First-principles data

| formula | space group | system | method | remark | result | experimental value |
|---|---|---|---|---|---|---|
| chalcopyrite AgGaTe2 | - | - | HSE06 | - | calculated largest energy gap near the Fermi level 1.262 eV; calculated ε(lowest unoccupied) − ε(highest occupied) 1.262 eV | band gap 1.32 eV |
| trigonal SrRuOsO6 | No. 149 | - | evGW0@r2SCAN | doubtful: the run may have ended in a false, metastable or unconverged electronic or spin state | calculated largest energy gap near the Fermi level 0.364 eV; calculated ε(lowest unoccupied) − ε(highest occupied) 0.364 eV | - |
| orthorhombic Mg4STe3 | No. 25 | - | HSE06 | - | calculated largest energy gap near the Fermi level 2.626 eV; calculated ε(lowest unoccupied) − ε(highest occupied) 2.626 eV | - |
| tetragonal Hg2Zn2Se3Te | No. 115 | neutral H in an interstitial position, 32-atom host supercell | HSE06 | - | calculated largest energy gap near the Fermi level 0.659 eV; calculated ε(lowest unoccupied) − ε(highest occupied) 0.000 eV | - |
| orthorhombic Mg2InSbN4 | No. 31 | Bi atom occupying a Sb lattice site, 1 in every 4 substituted | DSH | - | calculated largest energy gap near the Fermi level 2.458 eV; calculated ε(lowest unoccupied) − ε(highest occupied) 2.458 eV | - |
| Cd7SSe2Te4 | Cm | - | HSE06 | - | calculated largest energy gap near the Fermi level 1.272 eV; calculated ε(lowest unoccupied) − ε(highest occupied) 1.272 eV | - |
| tetragonal SrTiO3 | - | Ba atom occupying a Sr lattice site, 1 in every 8 substituted | HSE06 | doubtful | calculated largest energy gap near the Fermi level 3.333 eV; calculated ε(lowest unoccupied) − ε(highest occupied) 3.333 eV | undoped SrTiO3 (perovskite, I4/mcm): band gap 3.26 eV (single crystal, 3 K, optical absorption) |
| orthorhombic CsHg2GaTe4 | No. 23 | Sb atom occupying a Te lattice site, 1 in every 16 substituted | HSE06 | - | calculated largest energy gap near the Fermi level 1.104 eV; calculated ε(lowest unoccupied) − ε(highest occupied) 0.000 eV | - |
| MgZn2SSe2 | Imm2 | As substituting for Se (next to 4 Zn), 1 in 10 | HSE06 | - | calculated largest energy gap near the Fermi level 1.799 eV; calculated ε(lowest unoccupied) − ε(highest occupied) 0.776 eV; net spin magnetisation per cell 1 μ_B; max. atomic spin moment ms 0.308 μ_B | - |
| trigonal In2GaSe2S | No. 156 | Br atom occupying a Se lattice site (site 2 of 4), 1 in every 16 substituted | HLE17 | doubtful | calculated largest energy gap near the Fermi level 0.590 eV | - |
| quartz-type GeO2 | - | Pd atom occupying a Ge lattice site, 1 in every 9 substituted | r2SCAN0 | - | calculated largest energy gap near the Fermi level 3.374 eV; calculated ε(lowest unoccupied) − ε(highest occupied) 3.374 eV; net spin magnetisation per cell 2 μ_B; max. atomic spin moment ms 0.802 μ_B | undoped GeO2 (hexagonal, quartz type, P3121): band gap 6.6 eV |
| orthorhombic FrTl2F7 | No. 65 | neutral H in an interstitial position, 30-atom host supercell | HSE06 | - | calculated largest energy gap near the Fermi level 2.417 eV; calculated ε(lowest unoccupied) − ε(highest occupied) 2.417 eV; net spin magnetisation per cell 1 μ_B; max. atomic spin moment ms 0.813 μ_B | - |
| β-OsP4 | - | S atom occupying a P lattice site (site 4 of 6), 1 in every 36 substituted | N12 | - | calculated largest energy gap near the Fermi level 0.551 eV; calculated ε(lowest unoccupied) − ε(highest occupied) 0.190 eV | undoped OsP4 (h, triclinic, P-1): band gap 0.6 eV (powder, 450 to 500 K, thermal gap, twice the resistivity activation energy, resistivity vs temperature) |
| rhombohedral Te4O9 | No. 148 | Br atom occupying a Te lattice site (6-fold site), 1 in every 8 substituted | HSE06 | - | calculated largest energy gap near the Fermi level 2.262 eV; calculated ε(lowest unoccupied) − ε(highest occupied) 0.855 eV; net spin magnetisation per cell 1 μ_B; max. atomic spin moment ms 0.180 μ_B | - |
| InGa3TeSe3 | P1 | Al substituting for Ga (next to 1 Ga, 2 Se and 1 Te), 1 in 12 | DD-r2SCANH | - | calculated largest energy gap near the Fermi level 1.669 eV; calculated ε(lowest unoccupied) − ε(highest occupied) 1.669 eV | - |
| chalcopyrite AgAlS2 | - | Ge atom occupying a S lattice site, 1 in every 16 substituted | r2SCAN | - | calculated largest energy gap near the Fermi level 1.115 eV; calculated ε(lowest unoccupied) − ε(highest occupied) 0.605 eV | undoped AgAlS2 (I-42d): band gap 3.13 eV (single crystal, room-temperature gap) |
| ZnN6 | P1 | Al substituting for Zn, 1 in 4 | HSE06 | doubtful: the cells may differ in a second way, such as a distortion that only some of them made, so their differences needn't come from the stated change | calculated largest energy gap near the Fermi level 3.183 eV; calculated ε(lowest unoccupied) − ε(highest occupied) 0.000 eV | - |
| cubic Hf3N4 | I-43d | Cl substituting for N, 1 in 16 | PBEsol | - | calculated largest energy gap near the Fermi level 1.075 eV; calculated ε(lowest unoccupied) − ε(highest occupied) 0.000 eV | undoped Hf3N4 (I-43d): band gap 2.05 eV (soft X-ray absorption and emission spectroscopy) |
| orthorhombic FrRbMnF5 | No. 47 | Cl atom occupying a F lattice site (5-fold site), 1 in every 20 substituted | r2SCAN0 | - | calculated largest energy gap near the Fermi level 4.884 eV; calculated ε(lowest unoccupied) − ε(highest occupied) 4.884 eV; net spin magnetisation per cell 0.000 μ_B; max. atomic spin moment ms 3.495 μ_B | - |
| Sr3CaO4 | Cmmm | Cd substituting for Ca, 1 in 4 | HSE06 | - | calculated largest energy gap near the Fermi level 4.631 eV; calculated ε(lowest unoccupied) − ε(highest occupied) 4.631 eV | - |
| trigonal Al2PAs | No. 156 | Zn atom occupying an Al lattice site (site 5 of 8), 1 in every 32 substituted | PBEsol | - | calculated largest energy gap near the Fermi level 1.416 eV; calculated ε(lowest unoccupied) − ε(highest occupied) 0.000 eV | - |
| monoclinic LaAlTa2O8 | No. 8 | F atom occupying an O lattice site (site 4 of 8), 3.12% F-doped | HSE06 | - | calculated largest energy gap near the Fermi level 4.820 eV; calculated ε(lowest unoccupied) − ε(highest occupied) 0.000 eV | - |
| orthorhombic In2AlBSb4 | No. 25 | Ga atom occupying an In lattice site, 1 in every 8 substituted | HISS+SOC | - | calculated largest energy gap near the Fermi level 0.473 eV; calculated ε(lowest unoccupied) − ε(highest occupied) 0.473 eV | - |
| tetragonal ZnIr2Se4 | No. 141 | Sb atom occupying a Se lattice site, 1 in every 16 substituted | OFR2 | - | calculated largest energy gap near the Fermi level 0.364 eV; calculated ε(lowest unoccupied) − ε(highest occupied) 0.000 eV | - |
| orthorhombic Ba3CaSe4 | No. 65 | Sb atom occupying a Se lattice site (next to 5 Ba and 1 Ca), 1 in every 16 substituted | GW (G₀W₀@r2SCAN) | doubtful | calculated largest energy gap near the Fermi level 1.036 eV | - |
| tetragonal La2MoO5 | No. 87 | Nb atom occupying a Mo lattice site, 1 in every 4 substituted | HSE06 | - | calculated largest energy gap near the Fermi level 1.078 eV; calculated ε(lowest unoccupied) − ε(highest occupied) 0.000 eV | - |
| rhombohedral ScCrS3 | No. 148 | neutral Sc vacancy defect, 30-atom host supercell | r2SCAN+rVV10 | - | calculated largest energy gap near the Fermi level 0.797 eV; calculated ε(lowest unoccupied) − ε(highest occupied) 0.115 eV | - |
| rhombohedral CdHgZn3Te5 | No. 160 | - | HSE06 | - | calculated largest energy gap near the Fermi level 1.173 eV; calculated ε(lowest unoccupied) − ε(highest occupied) 1.173 eV | - |
| InN | F-43m | - | HSE06 | - | calculated largest energy gap near the Fermi level 0.516 eV; calculated ε(lowest unoccupied) − ε(highest occupied) 0.516 eV | band gap 0.61 eV (zincblende, direct) |
| 4H-ZnS | P63mc | W substituting for Zn (site 1 of 2), 1 in 16 | HSE06 | - | calculated largest energy gap near the Fermi level 2.152 eV; calculated ε(lowest unoccupied) − ε(highest occupied) 0.763 eV | undoped ZnS (4H, P63mc): band gap 3.85 eV |
| alpha-La2W2O9 | - | S atom occupying an O lattice site (site 7 of 9), 1 in every 18 substituted | HSE06 | - | calculated largest energy gap near the Fermi level 4.127 eV; calculated ε(lowest unoccupied) − ε(highest occupied) 4.127 eV | - |
| orthorhombic InGa7P8 | No. 38 | N atom occupying a P lattice site (site 3 of 4), 1 in every 16 substituted | r2SCAN+D4 | - | calculated largest energy gap near the Fermi level 0.715 eV; calculated ε(lowest unoccupied) − ε(highest occupied) 0.715 eV | - |